[HSE06] B-Ta2O5 (C2/c): volume = 12.0 Å³/atom; vs experiment: Ta2O5 (Pmmm): volume 12.73 Å³/atom (diffraction)
[HISS] Nb2VAu (P4/mmm), (110) facet, film 4.6 angstroms in thickness: work function = 4.17 eV
[DD-RSH-CAM] Ba4HfO6 (R-3c): calculated widest gap near the Fermi level = 5.766 eV, calculated gap between filled and empty levels = 5.766 eV
[HSE06] SrGa2S4 (I422): median energy of the optical transitions = 7.563 eV
[SG4] Mo3As (Pm-3n): bulk modulus = 258 GPa
[PBEsol+D4] Mg2SeTe (R-3m): lowest optical phonon at the zone centre (negative if imaginary) = 83.82 cm⁻¹
[r2SCAN] Sc4In2AlN7 (C2/m), neutral N vacancy (next to 2 Al, 2 In and 2 Sc), 42-atom cell: mean outward shift of the defect site's first shell of neighbours = 0.071 Å, largest shift of a host atom = 0.209 Å
[WC] NbV4Pt5 (P4/mmm), Au at the Pt position (Au_Pt) (site 3 of 3), dopant: Au, 20%: density of states within about 0.4 eV of the Fermi level = 0.913 states/eV per atom
[r2SCAN+rVV10] YNi4Sn6 (I-42m): volume = 19.1 Å³/atom
[r2SCAN] Ca4La (R-3m), neutral Ca vacancy (next to 9 Ca and 3 La), 35-atom cell: density of states within about 0.4 eV of the Fermi level = 1.275 states/eV per atom
[r2SCAN] NbPt8 (I4/mmm), (001) facet, film 3.9 angstroms in thickness: calculated band gap = 0.00 eV
[HSEsol] Sb6STe8, neutral missing Te atom (V_Te) (site 2 of 3) in a sheet, 30-site supercell (remark: doubtful): ionization energy = 5.44 eV
[PBEsol] Co7Cu3 (P-6m2), Ag at the Cu position (Ag_Cu) (site 2 of 2), dopant: Ag, 11.1%: density of states within about 0.4 eV of the Fermi level = 1.002 states/eV per atom, spin polarisation near the Fermi level = -53.64 %, net spin moment of the cell = 32.34 μB, largest spin moment on one atom = 1.566 μB
[HSE06] Sr2HfBiO6 (P21/c), (010) surface, 11.9 Å film (remark: doubtful: it includes the strain energy of another functional's geometry): surface energy = 0.46 J/m2
[HSE06] In3Ga2As2Sb3 (R3m), (11-20) surface, 6.6 Å film: ionization energy = 5.07 eV
[PBEsol] ScCu5 (F-43m), Ta at the Sc position (Ta_Sc), 1 of 4 replaced: substitution energy = 1.49 eV
[v2-sregTM] SrZrPI (R3m), (11-20) facet, film 8.1 angstroms in thickness: ionization energy = 2.42 eV
[r2SCAN] Cd6S2Se3Te (Pm), neutral S-on-Se antisite (S_Se) (site 3 of 3), 24-atom cell, μ_i = μ_i(pure element): formation energy = -0.06 eV
[HSE06] BaMnFeP2, (100) film, slab thickness of about 8 Å: net magnetic moment = 1.26 μB/atom
[PBEsol] Pd7Au (Fm-3m): density of states within about 0.4 eV of the Fermi level = 1.573 states/eV per atom, shear modulus (Hill average) = 48.72 GPa, Young's modulus (Hill average) = 135.1 GPa, elastic constant C11 = 230.7 GPa, elastic constant C12 = 183.3 GPa, elastic constant C44 = 78.66 GPa
[r2SCAN] ordered GaAs0.8Sb0.2 (I-4), (100) facet, film 13.6 angstroms in thickness: ionization energy = 4.83 eV
[PBEsol] SrPt5Sb (P-1), neutral Sb-on-Pt antisite (Sb_Pt) (site 2 of 5), 42-site supercell: density of states within about 0.4 eV of the Fermi level = 0.591 states/eV per atom
[TASK] TiSn3S8 (P2/m), sheet, 2 layers: ionization energy = 6.90 eV
[HSE06] In7P6Sb (P1), Te at the P position (Te_P) (site 4 of 6), 1 of 12 replaced: calculated widest gap near the Fermi level = 0.603 eV, calculated gap between filled and empty levels = 0.000 eV